Fe2CoPd intermetallic (space group P4/mmm)
functional: rVV10
D(E_F): 0.829 states/eV per atom
Fermi-surface average of v_F: 3.058 10⁵ m/s
spin polarisation in the vicinity of the Fermi level: -65.74 %
largest on-site spin moment: 2.742 μ_B

Hf3Zr3TiN7 (hafnium zirconium titanium nitride) (space group I4mm)
functional: PET-OMAD-S (machine-learned potential)
formation energy: -1.93 eV/atom

AuAg9In2 intermetallic (space group P4/mmm), +1.2% biaxial strain in the (100) plane
functional: MACE-MPA-0 (machine-learned potential)
volume per atom: 18.8 Å^3/atom

PbLaSn2O6 (lead lanthanum tin oxide) (space group R32)
functional: PBE
formation energy: -1.86 eV/atom

CaRuN2 (space group R3m)
functional: rev-vdW-DF2
mass density: 4.895 g/cm³
average distance from each atom to its closest neighbor: 1.973 Å
lattice parameter a: 3.347 Å
c-axis length: 17.75 Å
average distance from the Ca site to its 3 nearest neighbors: 2.203 Å

Li4BaPrCr8 (space group Ima2)
functional: PBE
volume per atom: 17.3 Å^3/atom

LuYO3 (space group P3m1)
functional: PBEsol
static dielectric constant ε_0: 19.0

TaNbN2 (tantalum niobium nitride) (space group P-6m2), at 6 GPa
functional: PBEsol
average DOS within approximately ±0.2 eV of the Fermi level: 0.086 states/eV per atom

cubic Laves phase Au2Pb, +1.2% biaxial strain in the (110) plane
functional: WC
strain energy E_s: 2.365 meV/atom
average in-plane normal stress (+ tensile, − compressive): 1.537 GPa

Br2GeLa2, two-dimensional structure, +2.4% biaxial strain in its plane
functional: TPSS
E_vac − E_VBM: 4.71 eV

LiPd2Mg (space group Fm-3m)
functional: r2SCAN
compression modulus: 92 GPa

cubic potassium hexabromorhenate(IV)
functional: r2SCAN
remark: not the ground state
volume per atom: 31.7 Å^3/atom
lab value: volume 31.65 Å³/atom (diffraction)